GGA-PBEsol run on (001) BaSeS3 surface (P21/m), 6.8 Å film finished: E_surf = 0.2 J/m2
GGA-PBEsol run on (110) Heusler Ni2MgSn surface, 6.5 Å film finished: vacuum work function = 4.3 eV
GGA-PBE run on TiIrO4 (titanium iridium oxide) (Cmmm), Cl atom occupying an O lattice site (Cl_O) (next to 1 Ir and 2 Ti), 1 in 16 finished: unit-cell parameter a = 6.627 angstrom, b lattice parameter = 6.445 angstrom, c-axis length = 3.140 angstrom, mean distance between the dopant and its 3 nearest neighbours = 2.364 angstrom, volume change per atom = 3.356 %
DFT-LDA run on Ge2BiSbTe2Se3 (Cm) (remark: doubtful: it includes the strain energy of another functional's geometry) finished: mixing energy relative to Ge2BiSbTe5 and Ge2BiSbSe5 in the Cm structure = 3.650 meV/atom
GGA-PBE run on (010) wolframite-type MgWO4 surface (P2/c), 5.8 Å film finished: calculated band gap E_g = 3.9 eV [experimental value: bulk MgWO4 (wolframite, monoclinic, P2/c): band gap = 4.06 eV]
PET-OMat-S (machine-learned potential) run on SnGe3Si2N8 (Pm), Sb atom occupying a Si lattice site (Sb_Si) (site 1 of 2), 1 in 4 finished: ΔE_sub = 4.4 eV
DFT-LDA run on CdFeBr4 (cadmium iron bromide) (C2/m), sheet, 1 layer finished: vacuum work function = 5.5 eV
DFT-LDA run on Hf3TiC4 (hafnium titanium carbide) (R-3m), neutral C vacancy (V_C) (next to 6 Hf), 32-atom cell, from the pure elements finished: defect formation energy = 1.5 eV
AM05 run on Ti-W-Al compound TiWAl6 (P4/mmm), Mo atom occupying a W lattice site (Mo_W), 1 in 4 (remark: doubtful: it includes the strain energy of another functional's geometry) finished: ΔE_sub = -0.6 eV
GGA-PBE run on SnNbVS6 (tin niobium vanadium sulfide) (Cm) (remark: doubtful: it includes the strain energy of another functional's geometry) finished: formation enthalpy = -0.7 eV per atom
HSE06@PBE run on Al4TeSeS2, sheet finished: calculated band gap E_g = 2.1 eV
r2SCAN meta-GGA run on alpha-Ge3N4, O atom occupying a N lattice site (O_N) (site 3 of 4), 1 in 16 finished: unit-cell parameter a = 8.271 angstrom, c-axis length = 5.988 angstrom, mean distance between the dopant and its 3 nearest neighbours = 1.915 angstrom, volume change per atom = 1.847 %